Simulation summary

PbGeO2 in Cmc21, orthorhombic / MACE-MPA-0 (machine-learned potential) / volume: 17.6 Å³ per atom
rock-salt cadmium telluride in Fm-3m, cubic / PBEsol / volume: 27.0 Å³ per atom; vs experimental value: CdTe (F-43m): volume = 34.01 Å³/atom (diffraction)
InGa2BAs4 in Pm, monoclinic / r2SCAN / volume: 21.7 Å³ per atom
NiRuHf2 in P4/mmm, tetragonal / PBE / volume: 16.7 Å³ per atom
InLi5P in P4/mmm, tetragonal / PBE / volume: 17.7 Å³ per atom
rock-salt germanium selenide in Fm-3m, cubic / MACE-MPA-0 (machine-learned potential) / volume: 22.7 Å³ per atom; vs experimental value: GeSe (Pnma): volume = 22.57 Å³/atom (diffraction)
InCuO3 in R3m, rhombohedral / PBE / volume: 11.9 Å³ per atom
ZrS2 (zirconium disulfide) in P21/c, monoclinic, biaxially strained by -0.8% in the (010) plane / PET-OMAD-S (machine-learned potential) / volume: 19.6 Å³ per atom
GeSi3C3Sn in Pm, monoclinic, at p = 5 GPa / LDA / volume: 13.2 Å³ per atom
Al2In2BiAs2Sb in Pmm2, -2% uniaxial strain along [010] / PBE+D3 / volume: 29.3 Å³ per atom
rock-salt cadmium selenide / r2SCAN / volume: 23.0 Å³ per atom; vs experimental value: CdSe (P63mc): volume = 28.05 Å³/atom (diffraction)
PbGe2Si3N8 in Pm / MACE-MPA-0 (machine-learned potential) / volume: 12.3 Å³ per atom
SnHfO4 in R-3m, rhombohedral / PBE / volume: 11.1 Å³ per atom
Bi2LuO4Cl in P4/mmm, tetragonal, biaxially strained by -0.5% in the (001) plane / PBE / volume: 16.7 Å³ per atom; vs experimental value: unstrained Bi2LuO4Cl (P4/mmm): volume = 16.18 Å³/atom (diffraction)
Sb2Te3 in R-3m, -1.5% uniaxial strain along [11-20] / LDA / volume: 31.2 Å³ per atom; vs experimental value: unstrained Sb2Te3 (R-3m): volume = 31.24 Å³/atom (diffraction)
ordered Ge0.125Si0.875 in P3m1, trigonal / PET-MAD-S 1.6 (machine-learned potential) / volume: 20.5 Å³ per atom